[HSE06@PBE] GaTe, freestanding sheet, uniaxial strain of +4% in the sheet plane, transverse to the shortest primitive vector, no Poisson relaxation: ionization energy = 5.49 eV
[DFT (PBEsol)] Pb4S2SeTe (Pmm2), under 2 GPa (remark: doubtful: the gap is so narrow that the bands may be crossed or inverted): calculated smallest direct gap = 0.412 eV
[DFT (PBE)] MnI2, sheet: electron affinity = 4.06 eV
[DFT (PBE)] 21R-CSi, uniaxially strained by -0.75% along [0001]: volume = 10.4 Å³ per atom; vs experimental value: unstrained CSi (P3m1): volume 10.34 Å³/atom (diffraction)
[rVV10] Ba2O3Pd (Immm): calculated band gap = 0.00 eV
[Stillinger-Weber (force field)] CdHgZn2Te4 (Cm), +3% uniaxial strain along [010], other dimensions held: energy relative to the unstrained cell = 6.706 meV/atom, uniaxial stress, positive in tension = 2.280 GPa
[EAM (force field)] α-Zr, under 2 GPa: volume = 22.9 Å³ per atom; vs experimental value: Zr (P63/mmc) at ambient pressure: volume 23.28 Å³/atom (diffraction)
[GLLB-SC] C5Si3Ti2 (P3m1), under 4 GPa (remark: doubtful): hole mass (harmonic mean over directions) = 1.923 m_e
[DFT (PBE)] RbWN2F (P4/mmm): volume = 14.0 Å³ per atom
[DFT (r2SCAN)] AuPdSi2 (Cmcm): density of states within about 0.2 eV of the Fermi level = 0.393 states/eV per atom
[PBE+D3(BJ)] L12 NbRu3: volume = 14.4 Å³ per atom
[SevenNet-l3i5 (machine-learned potential)] A15 Mo3Pt (Pm-3n): volume = 15.8 Å³ per atom; vs experimental value: volume 15.50 Å³/atom (diffraction)
[hybrid DFT (HSE06)] AgCuI2 (P3m1): calculated band gap = 2.50 eV
[DFT (PBEsol)] Al2AsSb (P3m1): calculated band gap = 0.28 eV
[rev-vdW-DF2] AlIn3N2Sb2 (Cmm2): density of states within about 0.2 eV of the Fermi level = 0.280 states/eV per atom
[DFT (PBEsol)] CoGeMgO4 (Imma), under biaxial strain of +0.5% in the (010) plane: magnetic moment = 0.00 μB per atom
[PBE+D3(BJ)] SSeW (P-6m2), under biaxial strain of +1.5% in the (0001) plane: volume = 19.0 Å³ per atom
[DFT (LDA)] K2TaNbO6 (R3m), -1.5% biaxial strain in the (11-20) plane: energy relative to the unstrained cell = 7.775 meV/atom, mean in-plane stress, positive in tension = -6.885 GPa
[DFT (r2SCAN)] L10 FePt (P4/mmm), under biaxial strain of +1.6% in the (001) plane: volume = 14.1 Å³ per atom; vs experimental value: unstrained FePt (P4/mmm): volume 13.80 Å³/atom (diffraction)
[GLLB-SC] In2GaSb3Te9, sheet: electron effective mass = 0.25 electron masses
[PET-OMat-S (machine-learned potential)] Ge2N8Si3Sn (Pm): lowest optical phonon at the zone centre (negative if imaginary) = 96.43 cm⁻¹
[PET-OMat-S (machine-learned potential)] Pd3Ti (Pm-3m), same cell size and shape as TiRh3: lowest optical phonon at the zone centre (negative if imaginary) = 151.3 cm⁻¹
[rVV10] Au2Bi2Cl2NP (R3m), under 3 GPa: lattice constant a = 3.917 Å, lattice constant c = 42.20 Å, density = 8.240 g/cm³, mean distance to the nearest neighbour = 2.498 Å, shortest distance from Au to its first shell of neighbours = 2.264 Å, longest distance from Au to its first shell of neighbours = 2.452 Å
[DFT (PBEsol)] Nd2Au2GaBi (P-6m2): formation energy = -0.67 eV per atom